Simulation summary

InGa₃As₂Sb₂ (R3m) by PBE → formation energy -0.21 eV per atom
GeSiO₄ (I4̄), biaxially strained by +1.5% in the (110) plane by rigid-ion Morse (force field) (remark: doubtful) → volume 19.0 Å³ per atom
TaNbC₂ (P3m1), using the TaNbN₂ cell parameters by PBEsol → mean distance to the nearest neighbour 2.036 Å, mean distance from the C site to its 4 nearest neighbours 2.045 Å
SnSi₅ (P3̄m1) by LDA → lowest optical phonon at the zone centre (negative if imaginary) 43.96 cm⁻¹
GeZr₂O₆ (C222) by PBE (remark: doubtful) → hole mass (harmonic mean over directions) 3.264 m_e
ScTeCl, 2D sheet, uniaxially strained by +2% along a shortest lattice vector by LDA → electron affinity 5.08 eV
antiperovskite Sc₃InN by r2SCAN → volume 17.8 Å³ per atom; vs experimental value: volume 17.60 Å³/atom (diffraction)
AlB₃N₂P₂ (R3m), under an applied pressure of 9 GPa by PBE → electron effective mass 0.40 electron masses
TaNb₂C₃ (P3̄m1), biaxially strained by +0.8% in the (0001) plane by PBE → strain normal to the (0001) plane -0.554 %
AlGa4As5 (R3m) by PBE → volume 23.7 Å³ per atom
Pb₂HfZrO₆ (P4/mmm) by PBE (remark: doubtful) → hole mass (harmonic mean over directions) 1.691 m_e
W₁₅Co (Pm3̄m) by PBEsol → formation energy 0.07 eV per atom
LaTaO₄ (P4̄m2) by PBEsol → volume 12.3 Å³ per atom; vs experimental value: LaTaO4 (Cmc21): volume 13.70 Å³/atom (diffraction)
wurtzite MgTe, biaxially strained by +1.2% in the (0001) plane by PBEsol → strain normal to the (0001) plane -1.130 %
Ti₂BiAlO₆ (P4/mmm) by MACE-MPA-0 (machine-learned potential) → formation energy -2.14 eV per atom
defect chalcopyrite HgGa₂S₄ (I4̄) by PBE+D3(BJ) → calculated band gap 1.52 eV; vs experimental value: band gap 2.84 eV (defect chalcopyrite, 298 K)
Pb₅S₄Se (I4/mmm), under an applied pressure of 1.5 GPa by PBE → volume 26.9 Å³ per atom
Cd₅HgS₆ (P3m1), applied [0001]–[112̄0] shear of +1.12% by r2SCAN → mean distance to the nearest neighbour 2.549 Å, shortest distance from S to its first shell of neighbours 2.545 Å, longest distance from S to its first shell of neighbours 2.572 Å
AlBNAs (Cm) by r2SCAN+rVV10 → volume 13.7 Å³ per atom
Eu₃CeO₄ (Amm2), under an applied pressure of 15 GPa by MACE-MPA-0 (machine-learned potential) → volume 17.8 Å³ per atom
M'-YTaO₄ by PBE → volume 12.5 Å³ per atom; vs experimental value: volume 12.21 Å³/atom (diffraction)
cubic SrRuO3 (Pm-3m) by PBE (remark: not the ground state; doubtful) → largest spin moment on one atom 1.430 μB; vs experimental value: SrRuO3 (Pnma): ordered moment 1.4 μB (for Ru, neutron powder diffraction)
PtAs₂ (C2/c), using the NiAs₂ cell parameters by PBEsol → calculated band gap 0.40 eV; vs experimental value: unstrained PtAs2 (Pa-3): band gap 0.8 eV (polycrystal, thermal gap, approximate, sintered sample, from 700-1000 K data, resistivity vs temperature)
Ga₂PSb (P4̄m2), biaxially strained by +2.4% in the (001) plane by PBE → calculated band gap 0.00 eV
rhombohedral KNbO₃ (R3m) by PBE → lowest optical phonon at the zone centre (negative if imaginary) 173.7 cm⁻¹, mean electronic relative permittivity 5.122, long-wavelength refractive index (mean over directions) 2.263, birefringence (extraordinary less ordinary index) -0.124; vs experimental value: KNbO3 (Amm2): electronic permittivity 4.69, refractive index 2.3, size of the birefringence 0.1478 (single crystal)
cubic SrNbO₃ by PBE → longitudinal speed of sound in a polycrystal 7.107 km/s, transverse speed of sound in a polycrystal 3.851 km/s, elastic Debye temperature 538.6 K
Ba₃ZrTi₂O₉ (P4/mmm), biaxially strained by +0.5% in the (001) plane by rigid-ion Morse (force field) → energy relative to the unstrained cell 0.614 meV/atom, mean in-plane stress, positive in tension 1.445 GPa
B1 MgS, biaxially strained by +1% in the (001) plane by LDA → lowest optical phonon at the zone centre (negative if imaginary) 230.1 cm⁻¹, mean electronic relative permittivity 5.508, long-wavelength refractive index (mean over directions) 2.347, birefringence (extraordinary less ordinary index) -0.009; vs experimental value: unstrained MgS (Fm-3m): refractive index 2.271 (at 589 nm, 298 K); unstrained MgS (rock salt, Fm-3m): electronic permittivity 5.1
HfSi2O6 (C222), +3.6% shear strain between [100] and [001] by PBEsol → electron effective mass 0.57 electron masses
alpha-Si3N4 (P31c), -2% biaxial strain in the (0001) plane by HSE06 → calculated band gap 6.48 eV; vs experimental value: unstrained Si3N4 (P31c): optical gap 5.6 eV (powder, diffuse reflectance edge)
OsSbSe (P2₁/c), biaxially strained by +1.6% in the (001) plane by CHGNet 0.3.0 (machine-learned potential) → volume 20.6 Å³ per atom
YBiV2O8 (I-4m2), -1.5% biaxial strain in the (110) plane by CHGNet 0.3.0 (machine-learned potential) → energy relative to the unstrained cell 2.167 meV/atom, mean in-plane stress, positive in tension -1.610 GPa